1. tetragonal WV2HfO10 in P4: DFT (r2SCAN) (remark: doubtful: the cell's symmetry or starting geometry may have kept it from a lower structure) atomic volume 13.4 Å³ per atom
2. hexagonal titanium monocarbide in P6_3/mmc, at a pressure of 6 GPa: PET-OMAD-S (machine-learned potential) atomic volume 10.3 Å³ per atom [measured: TiC (Fm-3m) at ambient pressure: volume = 10.13 Å³/atom (diffraction)]
3. tetragonal Sn3SeTe2 in I4/mmm, at a pressure of 2 GPa: SevenNet-0 (machine-learned potential) atomic volume 29.8 Å³ per atom
4. monoclinic ordered TlBr0.8I0.2 in C2/m: DFT (r2SCAN) atomic volume 38.4 Å³ per atom